Within PET-OMat-S (machine-learned potential), ordered MgSn0.5Si0.5N2 (I-4) (+0.75% equibiaxial strain in (100)) is found to have an energy relative to the unstrained cell of 0.874 meV/atom and a mean in-plane stress, positive in tension of 1.526 GPa. Within PBEsol+D3, Si2N2O (disilicon dinitride oxide) (Cmc21) (ε_[001] = +0.5%, uniaxial) is found to have a calculated band gap of 4.8 eV. Within PBEsol, In2AlGa3N6 (P31m) is found to have a mean electron mass of 0.14 m_e. Within PBE+D3(BJ), Mg7SSe6 (Imm2) is found to have a lowest optical phonon at the zone centre (negative if imaginary) of 19.62 cm⁻¹. Within r2SCAN, VMnLiF6 (P42nm) (-2.25% equibiaxial strain in (110)) is found to have a lattice constant a of 4.672 Å, a lattice constant c of 9.155 Å, a density of 3.771 g/cm³, a mean distance to the nearest neighbour of 1.951 Å, a shortest distance from Li to its first shell of neighbours of 1.933 Å and a longest distance from Li to its first shell of neighbours of 2.075 Å. Measurements on unstrained VMnLiF6 (P42nm) find a = 4.735, c = 9.41 Å (293 K, diffraction). Measurements on unstrained VMnLiF6 (trigonal, LiMnGaF6 type, P321) find a density of 3.705 g/cm³ (X-ray density). ZnCuRh4O8 (F-43m) (-3.6% biaxial strain in the (111) plane) was studied in PBE, where its density of states within about 0.4 eV of the Fermi level equals 0.393 states/eV per atom and its energy relative to the unstrained cell equals 21.43 meV/atom. Within revPBE, PbVCSn (Pmm2) is found to have a volume of 24 Å³/atom. Within SCC-DFTB (tight binding), fcc metallic silver (at a pressure of 4.5 GPa) is found to have a volume of 19 Å³/atom. Measurements on Ag (Fm-3m) at ambient pressure find a volume of 17.05 Å³/atom (293 K, diffraction).